Within r²SCAN, monoclinic Bi₂Te₂O₇ [#12] is found to have a lattice constant a of 8.162 Å, a lattice constant b of 7.838 Å, a lattice constant c of 5.852 Å, a density of 7.040 g/cm³, a mean distance to the nearest neighbour of 2.015 Å and a β of the conventional cell of 98.37 °.
wulfenite (PbMoO₄) [#88] (pressure: 6 GPa) was studied in GGA-PBEsol (remark: without LO-TO splitting), where its highest zone-center phonon frequency equals 876 cm-1. As measured, PbMoO4 (I41/a) at ambient pressure has a highest zone-centre phonon of 866 cm⁻¹ (powder, Raman).
orthorhombic Mg₂InSbN₄ [#31] was studied in DFT-LDA (remark: doubtful: it includes the strain energy of another functional's geometry), where its formation energy equals -0.5 eV/atom.
hexagonal Zr₂PtPdGe₂ [#187] was studied in r²SCAN, where its volume equals 17 Å³/atom.
Within r²SCAN, orthorhombic Zr₃Mo [#71] is found to have a volume of 21 Å³/atom.
Within DFT-LDA, hexagonal Ti₃AgN₂ [#194] (remark: doubtful: the average over energy may be far from the value at the Fermi level itself, and can even change the other way) is found to have a density of states within about 0.4 eV of the Fermi level of 0.649 states/eV per atom.
CsRb3Se2 [P-4m2] was studied in PBEsol+D3(BJ), where its computed band gap equals 1.8 eV.
Within rev-vdW-DF2, BaMnSn [P4/nmm] (remark: doubtful: it includes the strain energy of another functional's geometry) is found to have a formation energy of -0.2 eV/atom.
tetragonal Sc₂AlN₃ [#139] was studied in BLYP, where its computed smallest direct gap equals 0.524 eV.
rhombohedral AlInS₂ [#166] was studied in MACE-MPA-0 (machine-learned potential), where its formation energy equals -0.7 eV/atom.
Within SevenNet-0 (machine-learned potential), rhombohedral KAuICl [#160] is found to have a volume of 46 Å³/atom.
monoclinic Fr₂Rb₂CuAg₃Te₄ [#8] was studied in GGA-PBEsol, where its volume equals 34 Å³/atom.
Within PET-OMat-S (machine-learned potential), trigonal NiCo₂Si₂ [#156] is found to have a lowest optical phonon at the zone centre (negative if imaginary) of 134.1 cm⁻¹.
hexagonal ScRh₃B₂ [#191] (strained +3% in shear between [0001] and [1-100]) was studied in HSE (remark: without LO-TO splitting), where its highest zone-center phonon frequency equals 660 cm-1.
orthorhombic Ta₅NbCd₃Ag [#38] was studied in r²SCAN, where its density of states within about 0.4 eV of the Fermi level equals 0.501 states/eV per atom, its highest zone-centre vibration of the computed cell equals 240.0 cm⁻¹ and its energy of mixing from Ta6Cd3Ag and Nb6Cd3Ag in the Amm2 structure equals 2.175 meV/atom.
tetragonal TiNbRu₂ [#123] (strained +2.4% in shear between [100] and [001]) was studied in revTPSS, where its density of states within about 0.2 eV of the Fermi level equals 0.977 states/eV per atom, its mean Fermi velocity equals 3.294 10⁵ m/s, its energy relative to the unstrained cell equals 2.824 meV/atom and its shear stress equals 2.401 GPa.